- Cu1 Si1 Zn4 (P4/mmm, no. 123): PET-OMat-S (machine-learned potential) (remark: without LO-TO splitting) highest-frequency Γ mode without LO–TO splitting 252 cm⁻¹
- Nb2RuN (P-6m2): hybrid DFT (HSE06) lowest zone-center optical phonon frequency (negative if imaginary) -162.8 cm⁻¹
- NaCl-type SnSe: PET-OMat-S (machine-learned potential) volume per atom 27.8 Å^3/atom [experiment: volume 27.27 Å³/atom (diffraction)]
- Ti1 V1 (Imma, no. 74): LAK density of states within about 0.2 eV of the Fermi energy 1.444 states/eV per atom, mean magnitude of the group velocity on the Fermi surface 2.236 10⁵ m/s